Simulation summary

When ZrGeTe4 (space group Cmc21) (at 1.5 GPa) is calculated with DFT-HSE06, the calculated band gap is 0.64 eV. As measured, ZrGeTe4 (Cmc21) at ambient pressure has a band gap of 0.5 eV (photoresponse onset).
When the Hg-Ti-Pt compound HgTiPt6 (space group P4/mmm) is calculated with DFT-PBEsol, the DOS within ~0.2 eV of EF is 0.746 states/eV per atom.
We ran DFT-PBEsol on YScIn2N4 (yttrium scandium indium nitride) (space group R3m) and found that its hole effective mass (harmonic mean over directions) is 0.416 m_e.
When TaNi6Cd (space group P4/mmm) is calculated with LDA (VWN), the DOS within ~0.2 eV of EF is 0.878 states/eV per atom.
We ran PET-OMat-S (machine-learned potential) on MgAg2SiSSe3 (space group Cm) and found that its lowest zone-center optical phonon frequency (negative if imaginary) is 37.76 1/cm.
We ran DFT-PBEsol on Be2Zn2TeS3 (space group Cm) and found that its ΔEf is -0.69 eV atom⁻¹.
We ran DD-RSH-CAM on Cs2NaSbBr6 (space group Fm-3m) and found that its calculated lowest direct bandgap is 4.354 eV.
We ran DFT-PBEsol on MgCd2Zn2O5 (magnesium cadmium zinc oxide) (space group I-4m2) (-0.8% biaxial strain in the (001) plane) and found that its median optical excitation energy is 3.991 eV, its strain energy per atom is 0.455 meV/atom and its avg. in-plane stress (+ = tension) is -0.620 GPa.